First-principles data

[r2SCAN+U] CrNb(P2O7)2 (011) surface in P1: surface energy = 0.91 J/m2
[r2SCAN+rVV10] LaAu3Ga4 in P4/mmm: bulk modulus = 103 GPa
[hybrid DFT (HSE06)] Tl2SnP2S6 in P-3m1: least vertical distance from the electrons' band to the next, near its edge, in HSE06, up to 5 eV = 1.46 eV, mean mass of the heavier carrier in HSE06 = 0.662 mₑ
[DFT (r2SCAN)] MgZnTe2 (112) surface in P-4m2: surface energy = 0.34 J/m2
[r2SCAN+rVV10] ZnIn2SnP4 (103) surface in I-42m: surface energy = 0.98 J/m2
[r2SCAN+rVV10] Y5GaTe4 in I4/m: bulk modulus = 64 GPa
[DFT (r2SCAN)] NiRh2 (110) surface in Immm: work function = 5.02 eV
[DFT (r2SCAN)] FeNiAs4 in P21/c: volume = 15.8 Å³/atom
[hybrid DFT (HSE06)] HgZnO2 in R-3m: calculated least direct gap = 2.48 eV, calculated band gap with spin-orbit coupling = 2.43 eV, density = 9.06 g/cm³, energy above competing phases = 90 meV/atom
[r2SCAN+rVV10] SrSc2O2 in I4/mmm: net magnetic moment = 0.00 μB/atom
[PBE0] polar orthorhombic hafnia in Pca21: volume = 11.1 Å³/atom; vs experimental value: HfO2 (P21/c): volume = 11.53 Å³/atom (diffraction)
[DFT (r2SCAN)] TiNbN2 in P4/mmm: bulk modulus = 312 GPa
[DD-r2SCANH with spin-orbit coupling] Mg2HgZnS4 in I-42m: calculated band gap = 3.41 eV
[crystal optics for second-harmonic generation (r2SCAN's bands, shifted to HSE06's gap)] Hf3GeO8 in I-42m: shortest phase-matched harmonic = 336 nm, birefringence at 1064 nm = 0.069, walk-off of the best phase-matched direction at 1064 nm = 1.5 degrees
[Boltzmann equation in r2SCAN+rVV10] AgInTeSe in I212121: share of the lattice thermal conductivity that is tunnelling between modes at 300 K by the Boltzmann equation in r2SCAN = 15.25 %, ratio of the best direction's lattice thermal conductivity to the worst's at 300 K by the Boltzmann equation in r2SCAN = 1.21, lattice thermal conductivity in its worst direction at 300 K by the Boltzmann equation in r2SCAN = 0.63 W/(m K), mean width of the phonons, as a share of their frequency, at 300 K by the Boltzmann equation in r2SCAN = 6.56 %, mean lattice thermal conductivity in r2SCAN with dispersion forces at 300 K = 0.694 W/(m K)
[r2SCAN, from the optical spectrum] Sc8InS4 in I4/m: plasma energy of the free electrons = 1.99 eV
[DFT (r2SCAN)] Mn3CoSi4 in R3, (3-1-21) surface: surface energy = 1.81 J/m2
[DFT (r2SCAN)] Li3Cu2Zn4 in P-3m1: density = 5.81 g/cm³, energy above competing phases = 3 meV/atom, cohesive energy = 2.22 eV/atom, states at Fermi level = 0.27 per eV per atom
[r2SCAN+rVV10] Li4La3Sb4 in Immm, (011) surface: work function = 2.37 eV
[DFT (r2SCAN)] Ta2Ga5 in P4/mbm: calculated band gap = 0.00 eV
[DFT (r2SCAN)] MoPt2-type WPt2: net magnetic moment = 0.00 μB/atom
[Boltzmann equation in r2SCAN] dicalcium aluminate (Ca2Al2O5) in Ima2: share of the lattice thermal conductivity that is tunnelling between modes at 300 K by the Boltzmann equation in r2SCAN = 16.13 %, ratio of the best direction's lattice thermal conductivity to the worst's at 300 K by the Boltzmann equation in r2SCAN = 1.33, lattice thermal conductivity in its worst direction at 300 K by the Boltzmann equation in r2SCAN = 4.67 W/(m K), mean width of the phonons, as a share of their frequency, at 300 K by the Boltzmann equation in r2SCAN = 3.34 %, mean lattice thermal conductivity in r2SCAN at 300 K = 5.46 W/(m K)
[r2SCAN+rVV10] Y4BiTe7 in P-4m2, (001) surface: work function = 5.75 eV
[DFT (r2SCAN)] SmCu2In in Fm-3m: bulk modulus = 91 GPa
[r2SCAN+rVV10] K2SnTe3 in Cmce: lattice thermal conductivity along a at 300 K by the Boltzmann equation in r2SCAN = 0.53 W/(m K), lattice thermal conductivity along b at 300 K by the Boltzmann equation in r2SCAN = 0.69 W/(m K), lattice thermal conductivity along c at 300 K by the Boltzmann equation in r2SCAN = 0.71 W/(m K), free path beyond which half of the heat is carried at 300 K by the Boltzmann equation in r2SCAN = 20.1 nm, mean lattice thermal conductivity with one isotope of each element at 300 K by the Boltzmann equation in r2SCAN = 0.65 W/(m K), share of the heat-carrying phonons' scattering that is by four-phonon collisions at 300 K by the Boltzmann equation in r2SCAN = 7.0 %
[DFT (r2SCAN)] HfZrTi2Sb2 in I4mm: bulk modulus = 120 GPa
[r2SCAN+rVV10] Pb4As3 in R-3m: shear modulus = 23 GPa, Young's modulus = 59 GPa
[DFT (r2SCAN)] HfTiN2 in R-3m: density = 9.95 g/cm³, energy above competing phases = 41 meV/atom, cohesive energy = 7.05 eV/atom, states at Fermi level = 0.39 per eV per atom
[DFT (r2SCAN)] Sr4Zn in I4/mmm: shear modulus = 10 GPa, Young's modulus = 24 GPa
[DFT-PBEsol] Cd4ZnTe5 in R3m, temperature: 300: lattice thermal conductivity in its best direction at 300 K by the Boltzmann equation in PBEsol = 3.95 W/(m K), mean lattice thermal conductivity with one isotope of each element at 300 K by the Boltzmann equation in PBEsol = 3.92 W/(m K), share of the heat-carrying phonons' scattering that is by four-phonon collisions at 300 K by the Boltzmann equation in PBEsol = 29.1 %, free path beyond which half of the heat is carried at 300 K by the Boltzmann equation in PBEsol = 107.5 nm, lattice thermal conductivity along a at 300 K by the Boltzmann equation in PBEsol = 3.95 W/(m K), lattice thermal conductivity along b at 300 K by the Boltzmann equation in PBEsol = 3.95 W/(m K)
[hybrid DFT (HSE06)] Ho3Cu3Sb4 in I-43d (remark: 4f levels left out): calculated least direct gap = 0.70 eV
[hybrid DFT (HSE06)] BaSr2Y2Cu2PtO10 in Cm (remark: without scattering by spins): lattice thermal conductivity along a at 300 K by the Boltzmann equation in HSE06 = 1.73 W/(m K), lattice thermal conductivity along b at 300 K by the Boltzmann equation in HSE06 = 2.38 W/(m K), lattice thermal conductivity along c at 300 K by the Boltzmann equation in HSE06 = 2.23 W/(m K), mean lattice thermal conductivity with one isotope of each element at 300 K by the Boltzmann equation in HSE06 = 2.07 W/(m K), lattice thermal conductivity in its best direction at 300 K by the Boltzmann equation in HSE06 = 2.38 W/(m K)